We ran r2SCAN on Rb2LiSbF6 [Fm-3m] and found that its mean atomic volume is 15.8 A^3/atom. Measurements on unstrained WC (P-6m2) find a volume of 10.38 Å³/atom (diffraction). When delta-WC (-1.5% uniaxial strain along [11-20]) is calculated with PET-OMat-S (machine-learned potential), the mean atomic volume is 10.5 A^3/atom. When TeP2O6F2 [P-3] is calculated with optPBE-vdW, the mean atomic volume is 14.6 A^3/atom. When Cd3Zn5S6Te2 [P3m1] is calculated with HSE06, the mean atomic volume is 24.2 A^3/atom.